When Y2SbO2 (space group #139) is calculated with r2SCAN, the net spin moment is 0.00 μB/atom. We ran r2SCAN on RuBO3 (space group #167) and found that its formation energy is -1.75 eV atom⁻¹. When Ca3Ga2 (space group P42/mnm) is calculated with r2SCAN, the B0 is 36 GPa. We ran r2SCAN on Ti2TaC3 (titanium tantalum carbide) (space group #164) and found that its volume per atom is 10.5 A^3/atom. We ran r2SCAN on interstitial O in HfRe2 (space group P63/mmc) and found that its O–host binding energy for a single guest atom is 1.66 eV, its ΔV on adding one O atom is 7.5 Å3 and its change in total magnetization of the cell upon insertion of one O atom is 0.00 μB. We ran r2SCAN on SnGe (space group F-43m) and found that its formation energy is 0.03 eV atom⁻¹. We ran r2SCAN on Na2Mo7N12 (sodium molybdenum nitride) (space group #8) and found that its net spin moment is 0.00 μB/atom. When Ra3SiO (space group Pnma) is calculated with r2SCAN+rVV10, the volume per atom is 33.5 A^3/atom. We ran PBEsol on intermetallic CsMg2Au4 (space group #123) and found that its formation energy is -0.31 eV atom⁻¹. We ran r2SCAN on Sc3B4Cl (space group P-6m2) and found that its B0 is 139 GPa. When SrCu7W8O32 (space group C2) is calculated with r2SCAN+U, the mass per unit volume is 7.71 g/cm³ and the energy relative to competing phases is 45 meV/atom. When Pb3ZnTi4O12 (space group R3) is calculated with r2SCAN, the self-trapping energy of the hole polaron is 0.36 eV and the energy of the self-trapped hole level above the valence band maximum is 1.08 eV. When Ni3(PO4)2 (space group #64) is calculated with HSE06, the formation energy is -1.99 eV atom⁻¹. We ran r2SCAN on the (110) facet of ringwoodite (Mg2SiO4) and found that its E_surf is 1.94 J/m^2. We ran r2SCAN, against HSE06's band edges on an Ag-on-Cd substitution (AgCd) in wurtz-stannite Li2CdSnS4 and found that its distance of the deepest charge transition level from the closer band edge is 1.33 eV and its EA − EV of the dopant is 1.33 eV. When PtSnO4 (space group Pnma) is calculated with r2SCAN+rVV10, the modulus of rigidity (G) is 75 GPa and the elastic modulus (E) is 193 GPa. When ordered Zn2Ge0.75Si0.25O4 (space group #3) is calculated with evGW0 from r2SCAN, the Eg^dir (evGW₀) is 4.84 eV. We ran HSE06 on BiAs3O6 (space group #19) and found that its computed energy gap is 3.44 eV. When TiSn3O8 (titanium tin oxide) (space group #65) is calculated with r2SCAN, the modulus of rigidity (G) is 103 GPa and the elastic modulus (E) is 266 GPa. We ran r2SCAN+U on SrNiTeO6 (space group P312) and found that its formation energy is -1.66 eV atom⁻¹. We ran PBEsol ΔSCF, scaled to measurement on NaGdO2 (sodium gadolinium oxide) (space group #166) and found that its estimated position of the lowest-energy 4f–5d absorption of trivalent cerium is 2.81 eV. We ran r2SCAN on TiNbO3(PO4) (space group #7) and found that its volume per atom is 11.4 A^3/atom. We ran r2SCAN on Ag5Ga3Te8 (silver gallium telluride) (space group #81) and found that its computed energy gap is 0.00 eV. When TaMoSe (tantalum molybdenum selenide) (space group #129) is calculated with rev-vdW-DF2, the formation energy is -0.34 eV atom⁻¹.